Compound & Space group & Case & experimental value & Theory & Remark & Result \\
\hline
GaSe & - & two-dimensional structure, -0.8% biaxial strain in its plane & - & DFT-PBEsol & without LO-TO splitting & top zone-centre optical mode 316 1/cm \\
Ta2O5 & Pmmn & -1.5% biaxial strain in the (010) plane & unstrained Ta2O5 (Pmmm): volume 12.73 Å³/atom (diffraction) & MACE-MPA-0+D3(BJ) (machine-learned potential) & - & average volume per atom 13.8 A^3/atom \\